DFT results

Pd2Pt5Al in Pbam | r2SCAN | width of the energy range where the principal components of Re ε differ in sign 0.00 eV | avg. Im ε_inter for λ from 800 to 2500 nm 75
BaTaV₂O₈ in P1 | r2SCAN+U | incompressibility 61 GPa
Rb₂NiCl₅ in I4mm | r2SCAN+U+rVV10 | magnetization 0.051 T
LiInGaI₃ in P2₁/m | r2SCAN+rVV10 | volume 36 Å3/atom
Bi₂CdNpO₈ in Cmmm | HSE06 | calculated band-gap energy 0.0 eV
Mn₃Co₂₀B₆ in Fm3̄m | r2SCAN+SOC | magnetic polarization J (spin only) 1.53 T; vs experiment: Mn3Co20B6 (alloy, Fm-3m): saturation moment per atom 0.6931 μB (6 K, SQUID magnetometry)
Ti2V2Al3 in Cmmm | r2SCAN | ω_p 3.69 eV | rms electron group velocity at E_F 3.12 ×10⁵ m/s | electrical resistivity times electron MFP 12.3 ×10⁻¹⁶ Ω m² | ħω_p,min 2.45 eV | largest principal plasma frequency 4.56 eV | figure of merit ρλ along the optimal transport axis 8.78 ×10⁻¹⁶ Ω m²
Rb₇Au₄Br in Cm | r2SCAN | ω_p 1.73 eV | rms electron group velocity at E_F 3.00 ×10⁵ m/s | electrical resistivity times electron MFP 52.5 ×10⁻¹⁶ Ω m² | ħω_p,min 0.89 eV | largest principal plasma frequency 2.63 eV | figure of merit ρλ along the optimal transport axis 23.8 ×10⁻¹⁶ Ω m²
ScRh₅ in Cmmm | r2SCAN | D(E_F) 1.11 per eV per atom
FeCo in C2/m | r2SCAN | volume 11 Å3/atom; vs experiment: FeCo (Pm-3m): volume 11.66 Å³/atom (diffraction)
C₁₁H₁₇NO₆ in P2₁ | r2SCAN+rVV10 shifted to the HSE06 gap | refractive index at 589 nm in a direction 36° from the a axis 1.57 | n (λ = 589 nm, E at 28° to c) 1.58 | refractive index along the b axis at 589 nm 1.61
Pd₂PtAl₃ in P4/mmm | r2SCAN | volume-normalised absorption cross-section of a small spherical particle in water over 400–700 nm 31 μm²/μm³ | volume-normalised absorption cross-section of a small spherical particle in water over 700–1350 nm 1.5 μm²/μm³